Computed values

| Formula | Symmetry | Case | Functional | Remark | Result | experiment |
|---|---|---|---|---|---|---|
| VInO3 | P63/mmc | on the lattice of VGaO3 | PBEsol | - | density of states within about 0.2 eV of the Fermi level 0.795 states/eV per atom; spin polarisation near the Fermi level 98.75 %; largest spin moment on one atom 1.881 μB | - |
| wolframite-type InVO4 | P2/c | - | PBEsol | doubtful | mean electron mass 2.44 electron masses | - |
| rhombohedral ZnGeAs$_2$ (zinc germanium arsenide) | R3m | - | PET-OMAD-S (machine-learned potential) | - | volume 22.6 Å³ per atom | ZnGeAs2 (I-42d): volume 22.40 Å³/atom (diffraction) |
| trigonal SiSnTe$_3$ | P$\bar{3}$1m | (0001) in-plane biaxial strain of +1.5% | optB88-vdW | - | density of states within about 0.2 eV of the Fermi level 0.462 states/eV per atom | - |
| tetragonal Cr$_4$GaMg | P4/nmm | - | r2SCAN | not the ground state; doubtful | net moment 0.05 μB per atom | - |
| trigonal Br$_6$GeMn$_2$ | P$\bar{3}$1m | ordered P$\bar{3}$1m structure with 67% unlike-atom pairs | rev-vdW-DF2 | - | volume 27.4 Å³ per atom | - |
| triclinic C$_{20}$H$_{14}$N$_2$O$_8$ | P$\bar{1}$ | P = 2 GPa | r2SCAN+D3(BJ) | - | volume 8.6 Å³ per atom | C20H14N2O8 (P-1) at ambient pressure: volume 9.84 Å³/atom (296 K, diffraction) |
| monoclinic Nb$_6$V | C2/m | - | r2SCAN | - | mean distance from the V site to its 8 nearest neighbours 2.779 Å | - |
| hexagonal Cu$_3$Nb$_2$Ni | P6$_3$/mmc | using the Nb$_2$Cu$_3$Al cell parameters | PBEsol | - | mean distance to the nearest neighbour 2.536 Å; mean distance from the Ni site to its 6 nearest neighbours 2.442 Å | - |
| monoclinic Al$_2$GeSn$_5$Ti$_4$ | Cm | - | r2SCAN | - | mean distance from the Al site to its 12 nearest neighbours 3.021 Å | - |
| monoclinic Co$_2$FeGe$_4$ | C2/m | (001) in-plane biaxial strain of +1.6% | PBEsol+DMFT | - | largest lasting moment of a d shell in the paramagnet 0.382 μB; largest instantaneous moment of a d shell 1.680 μB; mass enhancement of the quasiparticles 1.593 | - |
| trigonal Co$_3$Ni$_2$Pd | P3m1 | - | EAM (force field) | - | shear modulus (Hill average) 63.78 GPa; Young's modulus (Hill average) 170.6 GPa; elastic constant C11 277.2 GPa; elastic constant C12 129.4 GPa; elastic constant C13 112.2 GPa; elastic constant C33 308.5 GPa | - |
| trigonal FGaS | P3m1 | - | vdW-DF2 | - | hole mass (harmonic mean over directions) 1.775 m_e | - |
| orthorhombic BeCd$_3$SeTe$_3$ | Amm2 | - | PBEsol | - | transverse speed of sound in a polycrystal 1.773 km/s; elastic Debye temperature 191.7 K | - |
| monoclinic AgCdGaSeTe$_2$ | Cc | (100) in-plane biaxial strain of -3% | PBEsol0 | - | calculated smallest direct gap 1.550 eV | - |
| monoclinic GeSi$_2$Sn | P2/m | (010) in-plane biaxial strain of +1.5% | LDA | - | volume 23.9 Å³ per atom | - |